DFT results

We ran r²SCAN+rVV10 on KAlS2 in P2_12_12_1 and found that its net magnetic moment μ is 0.00 Bohr magnetons per atom.
We ran PBE on KFeF4 in Pm and found that its volume per atom is 15.8 Å³ per atom. Experimentally, KFeF4 (Pmn21) has a volume of 15.11 Å³/atom (diffraction).
When Ti4Ni5Sb5 in I-4 is calculated with PBE, the net magnetic moment μ is 0.00 Bohr magnetons per atom.
We ran r²SCAN on CaNpF5 in Cc and found that its volume per atom is 12.8 Å³ per atom.
When Hf4Sb2O13 in Ima2 is calculated with r²SCANh, the volume per atom is 10.9 Å³ per atom.
When Sr2CrCl6 in C2 is calculated with r²SCAN+U (remark: the magnetic order is undecided), the net magnetic moment μ is 0.44 Bohr magnetons per atom.
When Co2TaTe2 in Pnma is calculated with r²SCAN+rVV10, the density is 9.41 g cm⁻³, the energy relative to competing phases is 58 meV per atom, the atomisation energy per atom is 4.92 eV atom⁻¹ and the electronic DOS g(EF) is 0.42 per eV per atom.
We ran r²SCAN on ZnMnGe2N4 in P2_1 and found that its max. atomic moment is 3.88 μB, its net magnetization is 0.00 T and its lowest energy among non-FM spin configurations, referenced to FM is -106 meV per magnetic atom.
We ran PBEsol on NaFeO3 in R-3 and found that its O p-orbital contribution to the top of the valence band is 73 %.
When K2AgF6 in C2/m (compare: mixture) is calculated with RPBE, the volume calculated with the RPBE functional is 21.43 Å³ per atom, the E_form (GGA-RPBE) is -1.771 eV atom⁻¹ and the maximum local magnetic moment (RPBE) is 0.33 μB.
When NiF3 in P6/mmm is calculated with r²SCAN+U, the E_form is -1.79 eV atom⁻¹.
When LiSr2ReN4 in P2_1/m is calculated with r²SCAN, the density is 5.91 g cm⁻³ and the atomisation energy per atom is 5.01 eV atom⁻¹.
When Rb4TeBr2 in R-3m is calculated with r²SCAN, the volume per atom is 52.7 Å³ per atom.
We ran r²SCAN on FeCr4VS8 in P2/m and found that its calculated minimum direct band gap is 0.54 eV.
We ran r²SCAN on HgZrS2 in P6_3/mmc (spin polarization neglected) and found that its bulk elastic modulus is 22 GPa.
When Ba2AuAlGe2 in Pmma is calculated with PBE, the E_form is -0.59 eV atom⁻¹.
We ran PBEsol+DMFT at 600 K with a fixed double counting, paramagnetic on Co3PtN in Pm-3m (double counting: fixed, kelvin: 600) and found that its DMFT spectral gap in the paramagnetic state is 0.0 eV, its DMFT mass enhancement 1/Z is 2.3, its γ_DMFT per f.u. is 93.4 mJ/(mol K²), its largest long-lived local moment along one axis in paramagnetic DMFT is 0.9 μB and its maximum instantaneous local moment along a single axis (DMFT) is 1.64 μB.
We ran r²SCAN on Au2In in Pnma and found that its E_form is -0.18 eV atom⁻¹.
When Zr6CoIn2 in P-62m is calculated with r²SCAN, the bulk elastic modulus is 105 GPa.
We ran r²SCAN on YNb2V2Fe8 in P6/mmm and found that its density is 7.39 g cm⁻³, its atomisation energy per atom is 4.92 eV atom⁻¹ and its electronic DOS g(EF) is 0.766 per eV per atom.
When (C4H8O2)(C2I4) in P-1 is calculated with r²SCAN+D4, the calculated band gap is 2.76 eV.
When Sr2NiH4 in P-3m1 is calculated with r²SCAN, the E_form is -0.46 eV atom⁻¹.
When Ca2FeO4 in Pbca is calculated with r²SCAN+U fit to orders, the θCW (fit to energies of magnetic configurations) is 556 K.
When NaAlF4 in Cmcm is calculated with r²SCAN+rVV10, the modulus of elasticity in shear is 46 GPa and the elastic modulus (E) is 115 GPa.
When RbLi3BeO3 in Cmcm is calculated with r²SCAN, the net magnetic moment μ is 0.00 Bohr magnetons per atom.
When K2NiO3 in Imma is calculated with G0W0 with the Bethe-Salpeter equation (from r²SCAN), the lowest direct exciton energy (G0W0+BSE) is 1.54 eV and the S1 exciton binding energy on the G₀W₀ band structure is 1.70 eV.
We ran optB86b-vdW on RbSnAs in P6_3mc and found that its net magnetic moment μ is 0.00 Bohr magnetons per atom.
When Ni2O(PO4) in I41/amd is calculated with r²SCAN+U, the density is 4.54 g cm⁻³ and the electronic DOS g(EF) is 0.20 per eV per atom.
We ran HSEsol on Na2ThS3 in C2/m and found that its net magnetic moment μ is 0.00 Bohr magnetons per atom.
We ran r²SCAN on Ca2(BH4)3Cl in C222_1 and found that its r2SCAN electronic dielectric constant is 2.77.
We ran PBE on In2Cr3O12 in C2 (spin polarization neglected) and found that its calculated band gap is 1.23 eV.
When RbMn2Zn2As3 in P4mm is calculated with HSE06, the max. atomic moment is 4.24 μB, the net magnetization is 0.00 T and the lowest energy among non-FM spin configurations, referenced to FM is -285 meV per magnetic atom.